Compound, Space group, Case, Method, Remark, Result, experimental value
Ag2AsF5O, "Imm2, #44", -, DFT (r2SCAN), doubtful: two programs disagree under PBEsol, computed minimum vertical band gap 1.921 eV, -
InGa2Al3P6, P-4m2, at 0.5 GPa, sX-LDA, -, computed minimum vertical band gap 1.896 eV, -
IrKO6Rb2, "Fm-3m, #225", -, GW (G0W0@r2SCAN), -, computed minimum vertical band gap 2.046 eV; median of the optical transition energies 3.611 eV, -
AlPSe3Te, "P1, #1", -, DFT (LDA), -, computed minimum vertical band gap 1.020 eV, -
HfPt2Se8Sn, "P2/m, #10", -, hybrid DFT (HSE06), -, computed minimum vertical band gap 1.373 eV, -
Hf3O8Sr2, "C2/m, #12", -, DFT-PBEsol, -, computed minimum vertical band gap 4.461 eV, -
Ga4PAs3, Amm2, -, hybrid DFT (HSE06), -, computed minimum vertical band gap 1.656 eV, "Ga4PAs3 (alloy, F-43m): band gap = 1.72 eV (film, photoluminescence)"
InAl5N4As2, R3, "+2.4% biaxial strain in the (0001) plane, other dimensions held", evGW@r2SCAN, -, computed minimum vertical band gap 2.637 eV, -